{"compound": "RuAl7", "space_group": "Fmmm", "method": "MS-PBEl", "remark": "doubtful: the average over energy may be far from the value at the Fermi level itself, and can even change the other way", "density of states within about 0.2 eV of the Fermi energy [states/eV per atom]": 0.370}
{"compound": "Sr2Au", "space_group": "Pnnm", "method": "HSE06 hybrid DFT", "computed band gap [eV]": 0.00}
{"compound": "B3 beryllium selenide", "system": "-0.5% biaxial strain in the (001) plane", "method": "PET-OMat-S (machine-learned potential)", "volume [Å3/atom]": 17.3}
{"compound": "Cu2MnSiSe4", "space_group": "Fmm2", "method": "HSE06 hybrid DFT", "effective mass of electrons [m_0]": 0.24}
{"compound": "chalcopyrite lithium selenoindate", "space_group": "I-42d", "experimental value": "a = 5.807, c = 11.81 Å (powder); LiInSe2 (orthorhombic, Pna21): density = 4.47 g/cm³", "method": "r2SCAN meta-GGA", "theoretical density [g/cm³]": 4.410, "average nearest-neighbor distance [angstrom]": 2.566, "a [angstrom]": 5.992, "c [angstrom]": 11.73, "average of the 4 shortest interatomic distances from the Li site [angstrom]": 2.554}
{"compound": "CaWO4", "space_group": "I41/a", "system": "+1.5% biaxial strain in the (001) plane, other dimensions held", "experimental value": "unstrained CaWO4 (scheelite, I41/a): electronic permittivity = 3.75 (along c), refractive index = 1.93 (single crystal, at 589 nm, mean of the principal indices), size of the birefringence = 0.017 (at 589 nm)", "method": "DFT (PBEsol)", "minimum optical phonon frequency ω_min at the Γ point (imaginary modes negative) [cm⁻¹]": 81.62, "average ε_∞": 3.845, "static refractive index n(0) averaged over directions": 1.961, "Δn (n_e − n_o)": 0.017}
{"compound": "Pd10ZnIn", "space_group": "C2/m", "method": "DFT-LDA", "remark": "doubtful: it includes the strain energy of another functional's geometry", "formation energy from the elements [eV/atom]": -0.24}
{"compound": "magnesium monoxide", "space_group": "R3m", "system": "on the lattice of ZnO", "method": "r2SCAN meta-GGA", "average nearest-neighbor distance [angstrom]": 1.969, "average of the 4 shortest interatomic distances from the Mg site [angstrom]": 1.972}
{"compound": "Ti2HfMoC4", "space_group": "P2/m", "system": "on the lattice of Ti2WMoC4", "method": "LAK", "density of states within about 0.2 eV of the Fermi energy [states/eV per atom]": 0.326}
{"compound": "PdAl2Se4", "space_group": "I-42m", "method": "PET-OMAD-S (machine-learned potential)", "remark": "without LO-TO splitting", "highest phonon wavenumber at q = 0 (without LO–TO splitting) [cm⁻¹]": 387}
{"compound": "Ca3SnF2", "space_group": "Cmcm", "system": "+1.6% biaxial strain in the (001) plane, other dimensions held", "method": "r2SCAN meta-GGA", "average nearest-neighbor distance [angstrom]": 2.478, "min. F–1NN distance [angstrom]": 2.297, "longest center-to-vertex distance in the F coordination polyhedron [angstrom]": 2.315}
{"compound": "Ba2SiF8", "space_group": "C2/m", "method": "r2SCAN meta-GGA", "theoretical density [g/cm³]": 4.149, "average nearest-neighbor distance [angstrom]": 2.006, "a [angstrom]": 10.23, "b-axis lattice constant [angstrom]": 7.689, "c [angstrom]": 4.900, "conventional-cell β [degrees]": 109.3}
{"compound": "NaIn3P2Se2", "space_group": "P-4m2", "method": "DFT (PBEsol)", "minimum optical phonon frequency ω_min at the Γ point (imaginary modes negative) [cm⁻¹]": 35.21}
{"compound": "Zn3CdSSe2Te", "space_group": "P1", "system": "+0.8% uniaxial strain along [001]", "method": "r2SCAN meta-GGA", "volume [Å3/atom]": 24.7}
{"compound": "Hf2SnVO8", "space_group": "Cmm2", "method": "LAK", "remark": "doubtful: it includes the strain energy of another functional's geometry", "formation energy from the elements [eV/atom]": -3.11}
{"compound": "Ag2ZnSnTe4", "space_group": "I-4", "method": "r2SCAN meta-GGA", "effective mass of electrons [m_0]": 0.06}
{"compound": "RbCrS2", "space_group": "R3m", "method": "HSE12", "volume [Å3/atom]": 21.6}
{"compound": "In2Ga2AlAs5", "space_group": "Imm2", "method": "PET-OMAD-S+D3(BJ) (machine-learned potential)", "remark": "without LO-TO splitting", "highest phonon wavenumber at q = 0 (without LO–TO splitting) [cm⁻¹]": 359}
{"compound": "MgAg2Al2", "space_group": "C2/m", "method": "PET-MAD-S 1.6 (machine-learned potential)", "volume [Å3/atom]": 17.4}
{"compound": "BaGd2O3", "space_group": "P-3m1", "method": "HSE06 hybrid DFT", "remark": "not the ground state", "net magnetization [Bohr magnetons per atom]": 2.39}
{"compound": "BeMg3SeTeS2", "space_group": "Cm", "system": "+1.6% uniaxial strain along [010], other dimensions held", "method": "r2SCAN meta-GGA", "ε_s": 7.4}
{"compound": "MgCd2SSe2", "space_group": "P3m1", "method": "r2SCAN meta-GGA", "volume [Å3/atom]": 21.3}
{"compound": "D022 VPt3", "system": "+1% biaxial strain in the (100) plane", "method": "MEAM (force field)", "remark": "without LO-TO splitting", "highest phonon wavenumber at q = 0 (without LO–TO splitting) [cm⁻¹]": 246}
{"compound": "LaAgAu3In", "space_group": "R3m", "method": "MACE-MPA-0 (machine-learned potential)", "Voigt–Reuss–Hill shear modulus [GPa]": 15.03, "VRH Young's modulus [GPa]": 42.33, "highest Γ-point phonon frequency of the simulation cell [cm⁻¹]": 182.8, "Poisson's ratio (Voigt–Reuss–Hill average)": 0.408, "v_L (polycrystal) [km s⁻¹]": 2.816, "transverse elastic wave velocity in the polycrystal [km s⁻¹]": 1.111}